Compound, Symmetry, Theory, Result, experiment
AsMnTi, Pnma, r²SCAN, "number of 4p electrons per arsenic atom in filled states 4.0; arsenic 4p band centre (filled states only, Fermi level at zero) -4.84 eV", -
LiMn2O4, C2/m, r²SCAN+U, formation energy -2.07 eV/atom, LiMn2O4 (Fd-3m): formation enthalpy -1381 kJ/mol (298 K)
P3Rb4, Cmcm, r²SCAN+rVV10, net spin moment 0.00 μB/atom, -
Hf6Ni2N, C2/m, r²SCAN, unscreened Drude plasma frequency ħω_p 2.71 eV; minimum unscreened plasma energy over polarizations 1.88 eV; energy of the lowest plasmon mode 17.41 eV; −ε1/ε2 at 633 nm 0.08; total solar absorptance of an opaque surface 44 %; light transmittance τv of a 10 nm layer 26 %, -
CuPd4Sc, Cmmm, r²SCAN, ρλ figure of merit along the worst transport axis 19.6 ×10⁻¹⁶ Ω m², -
Au2Ba3In, P4/mmm, r²SCAN, CIELAB lightness 76; CIE 1976 a* coordinate -2; b* 5; C*ab 6, -
InNi5Si, P4/mmm, r²SCAN, bulk modulus B0 179 GPa, -
C32H16I2N8Sn, P-1, r²SCAN+rVV10, number of 5s electrons per tin atom in filled states 0.9; mean energy of the filled tin 5s states measured from the valence band edge -9.27 eV; number of 5p electrons per tin atom in filled states 1.6; mean energy of the filled tin 5p states measured from the valence band edge -5.87 eV; number of 2p electrons per carbon atom in filled states 2.7; mean energy of the filled carbon 2p states measured from the valence band edge -5.44 eV, -
N3Sn3Y4Zr2, C2/c, r²SCAN, Y-4d N(EF) per eV per Y atom 0.35; Zr-4d N(EF) per eV per Zr atom 0.65; Sn-5s N(EF) per eV per Sn atom 0.016; Sn-5p N(EF) per eV per Sn atom 0.18; N-2p N(EF) per eV per N atom 0.053, -
elpasolite F6HoNaRb2, -, r²SCAN, electron band mass 0.51 mₑ, -
Rb6InBi3, P21/m, r²SCAN+rVV10, formation energy -0.51 eV/atom, -
Mg2NiPd, Fm-3m, r²SCAN, mean atoms-in-molecules (AIM) charge on Mg 1.57 e; mean atoms-in-molecules (AIM) charge on Ni -1.21 e; mean atoms-in-molecules (AIM) charge on Pd -1.94 e, -
BaO8PtS2, C2/m, r²SCAN, C46 -11.4 GPa, -
AuCsP, Cmce, r²SCAN, electronic band gap at the r2SCAN level without SOC 1.05 eV, -
In3Ga5, P4/mmm, r²SCAN, mean atomic volume 21.1 Å³ per atom, -
Al4AuGa2La, P4/mmm, r²SCAN, bulk modulus B0 91 GPa, -